Q: What does r2SCAN give for the (211) facet of yttrium copper antimonide (Y₃Cu₃Sb₄) (space group I-43d) (Cu-terminated, with Sb beneath, from the bulk band edges)?
A: The ionization potential (IP) is 5.11 eV.

Q: What does HSE06 give for ordered GeTe₀.₈S₀.₂(010) (space group Imm2) (GeTe-terminated, with Te beneath, from the bulk band edges)?
A: The ionization potential (IP) is 4.27 eV.

Q: What does r2SCAN give for Be₂GeSiN₄(110) (space group I-4) (BeGeN₂-terminated, with BeSiN₂ beneath, from the bulk band edges)?
A: The ionization potential (IP) is 6.71 eV.

Q: What does HSE06 give for the (100) facet of barium gadolinium oxide (Ba₂Gd₂O₅) (space group P4mm) (Gd₂O₃-terminated, with Ba₂O₂ beneath, from the bulk band edges)?
A: The ionization potential (IP) is 4.76 eV.

Q: What does r2SCAN+rVV10 give for the (101) facet of aluminum tin telluride (Al₂SnTe) (space group I-42d) (terminated by a half layer of Al, with Te beneath, from the bulk band edges)?
A: The ionization potential (IP) is 5.11 eV.

Q: What does HSE06 give for the (01-12) facet of barium magnesium platinum oxide (Ba₃MgPtO₆) (space group R-3c) (O-terminated, with Ba beneath, from the bulk band edges)?
A: The ionization potential (IP) is 5.03 eV.

Q: What does r2SCAN give for Mg₅Si₂O₈F₂(10-2) (space group P2₁/c) (Mg-terminated, with F and O beneath, from the bulk band edges)?
A: The ionization potential (IP) is 5.89 eV.

Task: estimate the r2SCAN result for Mg₄B₆O₁₃(110) (space group I-43m) (terminated by a half layer of B, with 2 O beneath, from the bulk band edges).
Answer: ionization potential (IP) 7.77 eV

Q: What does HSE06 give for the (10-1) facet of cesium tungsten chloride (CsWCl₆) (space group C2/c) (Cl-terminated, with Cl and Cl beneath, from the bulk band edges)?
A: The ionization potential (IP) is 6.57 eV.

Q: What does r2SCAN+U give for the (21-34) facet of calcium vanadium oxide (CaVO₂) (space group R-3m) (CaVO₂-terminated, with CaVO₂ beneath, from the bulk band edges)?
A: The ionization potential (IP) is 2.49 eV.

Q: What does r2SCAN+rVV10 give for Ag₂Al₂TeSe₃(110) (space group C2) (Ag-terminated, with Se beneath, from the bulk band edges)?
A: The ionization potential (IP) is 5.60 eV.

Task: estimate the HSE06 result for double perovskite Sr₂HoRuO₆(10-1) (O-terminated, with O and O beneath, from the bulk band edges) (remark: 4f levels left out).
Answer: ionization potential (IP) 6.38 eV

Q: What does HSE06 give for Al₇BN₈(021) (space group Cm) (N-terminated, with Al₄N₃ beneath, from the bulk band edges)?
A: The ionization potential (IP) is 5.68 eV.

Q: What does r2SCAN+rVV10 give for ordered CdTe₀.₇₅S₀.₂₅(001) (space group Pmm2) (terminated by a half layer of Cd, with 2 Te beneath, from the bulk band edges)?
A: The ionization potential (IP) is 5.21 eV.

Task: estimate the HSE06 result for SrSnSi₃O₉(11-20) (space group P-6c2) (SiO₂-terminated, with O beneath, from the bulk band edges).
Answer: ionization potential (IP) 9.07 eV

Q: What does HSE06 give for the (101) facet of silver gallium aluminum sulfide (Ag₂GaAlS₄) (space group I-4) (S-terminated, with Ga beneath, from the bulk band edges)?
A: The ionization potential (IP) is 6.79 eV.

When TiO2 (P42/mnm) is measured, the ionisation energy is 7.57 eV (single crystal, (001) face, UPS work function plus XPS valence-band edge).
Task: estimate the r2SCAN result for the (001) facet of brookite (TiO₂) (O-terminated, with O and Ti beneath, from the bulk band edges).
Answer: ionization potential (IP) 7.58 eV

Task: estimate the HSE06 result for the (110) facet of strontium niobium oxide (SrNb₈O₁₄) (space group Pbam) (Sr₂O₂-terminated, with Nb beneath, from the bulk band edges).
Answer: ionization potential (IP) 3.72 eV

Task: estimate the r2SCAN+rVV10 result for ordered GeTe₀.₂₅Se₀.₇₅(110) (space group Pmn2₁) (GeSe-terminated, with Ge beneath, from the bulk band edges).
Answer: ionization potential (IP) 4.66 eV

Task: estimate the HSE06 result for CaNiH₃BP₂O₁₀(11-1) (space group C2/c) (O-terminated, with H (out of HO) and BO₂ beneath, from the bulk band edges).
Answer: ionization potential (IP) 7.92 eV

Q: What does r2SCAN+rVV10 give for the (001) facet of bismuth indium telluride (BiInTe) (space group Pnma) (Te-terminated, with Bi, In and Te beneath, from the bulk band edges)?
A: The ionization potential (IP) is 5.03 eV.

Task: estimate the r2SCAN result for the (110) surface of Mg3Sn2O7 (space group Cmc21) (ending in O over Mg and O, from the bulk band edges).
Answer: ionization potential (IP) 7.13 eV

Q: What does r2SCAN+rVV10 give for the (110) surface of C2H5CdN3O5S (space group P-1) (ending in H over H, H, H, O, O, CN and H, from the bulk band edges)?
A: The ionization potential (IP) is 6.86 eV.

Task: estimate the HSE06 result for In₄GeS₄(100) (space group Pa-3) (S-terminated, with 2 In beneath, from the bulk band edges).
Answer: ionization potential (IP) 6.43 eV